r2SCAN+SOC run on Zr2Ti2IrCu in P4/mmm, 1 + 1 superlattice finished: enthalpy of formation = -0.42 eV/atom
GGA-PBEsol run on La2Ce2Au3Ga in Pmm2, 1 + 1 superlattice finished: cell volume per atom = 25.6 A^3/atom
HSE06 run on AgAuIn4 in P-3m1, #164, SL with (m, n) = (2, 2) (remark: doubtful: differences from other cells or methods may come from unequal k-meshes, smearings or other settings) finished: density of states N(E) averaged over approximately EF ± 0.4 eV = 0.319 states/eV per atom
HSE06 run on NbVC2 in P4/mmm, #123, SL with (m, n) = (1, 1) finished: enthalpy of formation = -0.54 eV/atom
PET-MAD-S 1.6 (machine-learned potential) run on CuIrAl10 in Pmmm, 1 + 1 superlattice finished: cell volume per atom = 15.1 A^3/atom
LDA run on Li2AgSb in F-43m, #216 finished: cell volume per atom = 17.1 A^3/atom [measured: volume = 17.83 Å³/atom (diffraction)]
r²SCAN run on OsCoSn4 in I422 (remark: doubtful: it includes the strain energy of another functional's geometry) finished: enthalpy of formation = 0.12 eV/atom
rev-vdW-DF2 run on Ge2SeTe, sheet, two layers, turned 180°, Se over a deeper Ge (remark: doubtful) finished: work function = 3.74 eV
M11-L run on TaNbPt2Se6Te2 in P3m1, 1 + 1 superlattice finished: density of states N(E) averaged over approximately EF ± 0.4 eV = 0.365 states/eV per atom
AM05 run on CaBiSbO4 in C2/m, #12, SL with (m, n) = (2, 2) finished: average electron effective mass = 0.63 m0
r²SCAN run on BaSrCu2Si4 in Amm2, #38, SL with (m, n) = (1, 1) finished: density of states N(E) averaged over approximately EF ± 0.4 eV = 0.361 states/eV per atom
r2SCAN+rVV10 run on O1-NiO2 in P-3m1, #164 finished: average electron effective mass = 0.81 m0
SOGGA run on Co8N in Fm-3m, #225 (remark: doubtful: it includes the strain energy of another functional's geometry) finished: enthalpy of formation = -0.01 eV/atom
HSE06 run on MgIrRuCoC in Pmmm, 3 + 3 superlattice finished: calculated band gap = 0.00 eV
MVS run on Hf2CuPd in P4mm, 1 + 1 superlattice finished: density of states N(E) averaged over approximately EF ± 0.4 eV = 0.484 states/eV per atom
MACE-MPA-0 (machine-learned potential) run on TaFe2Ni2Zn in Imm2, #44, SL with (m, n) = (1, 1) finished: Debye temperature from elastic wave velocities = 395.3 K